Simulation summary

CoAg [No. 166], pressure: 6 GPa / DFT (PBEsol) / magnetization M: 0.9 μ_B/atom
Li2Pt [P63/mmc] / DFT (PBEsol) / volume per atom: 13 Å^3/atom [experiment: Li2Pt (P6/mmm): volume 13.46 Å³/atom (diffraction)]